Computed values

Experimentally, TaS2 (Fmm2) has a volume of 35.06 Å³/atom (diffraction). According to r2SCAN+rVV10, TaS2 (space group R-3m) has a cell volume per atom of 19.9 Å³ per atom. In experiments on BaB6 (Pm-3m), the density is 4.25 g/cm³ (X-ray density) and a = 4.28 Å (CaB6 type, X-ray diffraction). According to PBEsol, barium hexaboride (space group Pm-3m, No. 221) has a calculated density of 4.382 g/cc, an average nearest-neighbor distance of 1.938 angstrom, a lattice parameter a of 4.247 angstrom and an average of the 24 shortest interatomic distances from the Ba site of 3.127 angstrom. According to PET-OMAD-S (machine-learned potential), NbGaCGe (space group R3m, No. 160) has a C44 of 6.20 GPa. According to LCBOP (force field), an ultrathin sheet of carbon (uniaxially strained by +1.5% along a shortest lattice vector) has a lowest Γ-point phonon frequency excluding acoustic modes (imaginary reported as negative) of 824.3 cm^-1.